First-principles data

Measurements on Cl6K2Mo (Fm-3m) find a formation enthalpy of -1475 kJ/mol (single crystal, 298 K). With LDA, we obtain for Cl6K2Mo (Fm-3m, #225) an E_form of -1.6 eV per atom.

Measurements on unstrained NaZnAs (P4/nmm) find a = 4.176 Å. Calculations on NaZnAs (P4/nmm) (+1.5% biaxial strain in the (001) plane) with PBEsol yield a length of lattice vector a of 4.186 angstrom, a unit-cell parameter c of 6.979 angstrom, a ρ of 4.435 g/cc, a ⟨dNN⟩ of 2.729 angstrom, a shortest As–X distance (X in the first shell) of 2.582 angstrom and a first-shell As bond distance (max.) of 2.582 angstrom.

Calculations on Al3As2BP2 (Pmm2, #25) with GFN1-xTB (tight binding) yield a θD from the mean sound velocity of 424.8 K.

Calculations on AsBrV (P3m1, #156) (+2% uniaxial strain along [1-100], other dimensions held) with PBE+D3(BJ) yield a ⟨dNN⟩ of 2.491 angstrom, a shortest As–X distance (X in the first shell) of 2.460 angstrom and a first-shell As bond distance (max.) of 2.481 angstrom.

As measured, CuTi (amorphous) has a density of 6.25 g/cm³. With PBE, we obtain for CuTi (R-3m, #166) a length of lattice vector a of 2.715 angstrom, a unit-cell parameter c of 13.70 angstrom, a ρ of 6.348 g/cc and a ⟨dNN⟩ of 2.715 angstrom.

With HSE06@PBE, we obtain for Au3Sb4Y3 (I-43d, #220) (-2.4% biaxial strain in the (001) plane) a theoretical minimum direct band gap of 1.062 eV.

With optB88-vdW, we obtain for ordered Sn0.625Ge0.375 (Cm, #8) (on the lattice of Sn5Si3) a theoretical E_gap of 0.0 eV.

With PBE, we obtain for AlInO3 (R-3c, #167) (+2% biaxial strain in the (0001) plane) a strain along the (0001) plane normal of -1.124 %.

With PBE, we obtain for Ag3In8Ni (C2, #5) (-1% uniaxial strain along [001]) (remark: doubtful) a density of states within about 0.4 eV of the Fermi energy of 0.367 states/eV per atom.

Calculations on BiFeS3 (R3m, #160) with PBEsol yield a V/N of 20 Å^3/atom.

Calculations on AgAlNbRu (F-43m, #216) with r²SCAN+rVV10 (remark: doubtful: it includes the strain energy of another functional's geometry) yield an E_form of -0.1 eV per atom.

Calculations on S4SnTi (P-3m1, #164) (-1.6% biaxial strain in the (0001) plane) with GW (G0W0 from PBE) yield a theoretical minimum direct band gap of 1.557 eV.

With PBE, we obtain for ordered W0.5Mo0.5N (P3m1, #156) (P3m1 order with 6% unlike pairs) a density of states within about 0.4 eV of the Fermi energy of 0.385 states/eV per atom and an E_rel (reference: P3m1 ordering, 12% unlike pairs) of 3.221 meV per atom.

Calculations on C3Si5 (Cm, #8) with PBEsol yield a density of states within about 0.2 eV of the Fermi energy of 0.121 states/eV per atom.

Calculations on NbS5Ta (Pm, #6) with PBE yield an average first-shell bond length around the S site of 2.419 angstrom.

Calculations on Mo5N6Ru (P-3m1, #164) with PET-OMat-S (machine-learned potential) yield a bulk modulus B0 of 328 GPa.

With r²SCAN, we obtain for Al2LaO6Y (Imm2, #44) (+1.5% biaxial strain in the (001) plane) a theoretical minimum direct band gap of 4.815 eV.

Calculations on GaO6Sc3 (R3, #146) (+2% biaxial strain in the (0001) plane) with r²SCAN yield a strain along the (0001) plane normal of -1.750 %.

Calculations on C2TaZr (R-3m, #166) with LDA yield a length of lattice vector a of 3.196 angstrom, a unit-cell parameter c of 15.74 angstrom, a ρ of 10.60 g/cc, a ⟨dNN⟩ of 2.244 angstrom, a shortest Ta–X distance (X in the first shell) of 2.223 angstrom and a first-shell Ta bond distance (max.) of 2.223 angstrom.

Calculations on IrNiPt2Si4 (Pm, #6) with PBEsol yield a V/N of 14 Å^3/atom.

Calculations on Au9Ag2CuIn3 (P3m1) (at 2 GPa) with PBE yield a length of lattice vector a of 4.564 angstrom, a unit-cell parameter c of 16.85 angstrom, a ρ of 13.09 g/cc, a ⟨dNN⟩ of 2.717 angstrom, a shortest Au–X distance (X in the first shell) of 2.573 angstrom and a first-shell Au bond distance (max.) of 3.386 angstrom.

Calculations on a two-dimensional (2D) nanosheet of S2Sn with MS2 yield a theoretical E_gap of 2.1 eV.

Calculations on a two-dimensional (2D) nanosheet of MoS7TeW3 (+2.4% biaxial strain in its plane) with HSE06@PBE (remark: doubtful) yield an EA of 3.7 eV.

With PBEsol, we obtain for Al8Ta2TiW (Imm2, #44) an E_form of -0.2 eV per atom.

With PBE, we obtain for BrPV2 (Amm2, #38) (at 10 GPa) (remark: doubtful) a V/N of 14 Å^3/atom.

Calculations on LuO3Sc (P-3m1, #164) with PBE (remark: doubtful: it includes the strain energy of another functional's geometry) yield an E_form of -3.4 eV per atom.

Calculations on AlCo (R-3m, #166) (spins alternating (10-11) planes) with PBE yield a density of states within about 0.4 eV of the Fermi energy of 1.087 states/eV per atom, a largest local spin magnetic moment μ_spin of 0.000 μB and an energy relative to the ferromagnetically initialized state of 19.98 meV per Co atom.

With PBEsol, we obtain for B3N8Sc2Y3 (Pm, #6) an electron effective mass m* of 0.44 m_e.

With PET-OMat-S (machine-learned potential), we obtain for ordered Mg0.25Zn0.75O (Pm, #6) (Pm order with 42% unlike pairs) a V/N of 12 Å^3/atom.

Calculations on Cl4InLi (R-3m, #166) (at 4 GPa) with PET-OMAD-S (machine-learned potential) yield a lowest zone-center optical phonon frequency (negative if imaginary) of -77.26 cm-1.

Calculations on AlN5Sc3Y (R3m, #160) with PET-MAD-S 1.6 (machine-learned potential) yield a V/N of 11 Å^3/atom.

With PBE, we obtain for NbO6RuSr2 (I4/m, #87) (+2.25% biaxial strain in the (001) plane, other dimensions held) a total magnetic moment per atom of 0.1 μ_B/atom.